Calculated properties

| Formula | Symmetry | System | Theory | Remark | Result | measured |
|---|---|---|---|---|---|---|
| Al4AsSb3 | R3m | +3% biaxial strain in the (0001) plane | DFT (PBEsol) | - | frequency of the lowest Γ-point optical mode (negative values denote imaginary frequencies) 42.84 cm⁻¹ | - |
| thortveitite-type indium digermanate | - | - | PET-OMat-S (machine-learned potential) | - | volume per atom 13 Å³/atom | volume = 12.54 Å³/atom (diffraction) |
| Heusler Co2FeIn | Fm-3m | - | DFT (PBEsol) | - | net magnetic moment μ 1.3 μB per atom | - |
| CuGeO2 | - | 2D sheet | DFT (PBE) | - | mean nearest-neighbour distance 1.980 Å; z_max − z_min of the atomic positions 1.380 Å; lattice constant a 3.779 Å; mean bond length between the Ge site and its 4 nearest neighbours 2.140 Å | - |
| Ag2HgSiTe4 | I-42m, #121 | - | DFT (PBEsol) | - | elastic stiffness coefficient c44 21.20 GPa; Poisson's ratio (Hill) 0.363; speed of sound (longitudinal, polycrystalline) 3.234 km/s; vt (polycrystal) 1.499 km/s; Debye temperature from elastic wave velocities 160.8 K | - |
| Ge2LaPd2 | I4/mmm, #139 | [100], [001] shear strain component = +4.5% | DFT (r2SCAN) | - | mean nearest-neighbour distance 2.663 Å; minimum first-shell coordination distance d_min of La 3.245 Å; maximum first-shell bond length around lanthanum 3.456 Å | - |
| CdCo3N | Pm-3m, #221 | (111)-layered antiferromagnetic order | DFT (PBEsol) | - | density of electronic states g(E) within roughly 0.4 eV on either side of the Fermi level 1.246 states/eV per atom; maximum site-projected spin moment 0.451 μ_B; ΔE vs. the FM-initialized calculation 37.59 meV per Co atom | - |
| Ge3Si3TaW2 | I4mm, #107 | - | optB88-vdW | - | density of electronic states g(E) within roughly 0.2 eV on either side of the Fermi level 0.257 states/eV per atom | - |
| rock salt lanthanum monotelluride | - | - | DFT (PBE) | doubtful: it includes the strain energy of another functional's geometry | formation energy per atom -1.6 eV/atom | formation enthalpy = -279.2 kJ/mol (298 K, Knudsen effusion mass spectrometry) |
| α-quartz silicon dioxide | P3_221, #154 | - | DFT (PBEsol) | without LO-TO splitting | highest optical phonon frequency at Γ 1140 cm⁻¹ | highest zone-centre phonon = 1157 cm⁻¹ (1.5 K, infrared reflectivity fit) |
| AgAl3La | I4mm, #107 | - | RPBE | doubtful: it includes the strain energy of another functional's geometry | formation energy per atom -0.4 eV/atom | - |
| BGaN4Sc2 | Pm, #6 | - | DFT (r2SCAN) | - | harmonic mean of the directional hole effective masses 1.095 m₀ | - |
| CoCu2 | Fm-3m, #225 | - | PET-OMat-S (machine-learned potential) | without LO-TO splitting | highest optical phonon frequency at Γ 250 cm⁻¹ | - |
| RbLiS | P63/mmc | - | DFT (PBE) | - | volume per atom 26 Å³/atom | RbLiS (P4/nmm): volume = 23.67 Å³/atom (diffraction) |
| Cd8S7Se | P2/m | - | vdW-DF-cx | - | calculated bandgap energy 0.0 eV | - |
| tetragonal platinum monosulfide | - | - | GW (G₀W₀@PBE) | - | calculated bandgap energy 1.2 eV | optical gap = 0.8 eV (300 K, direct) |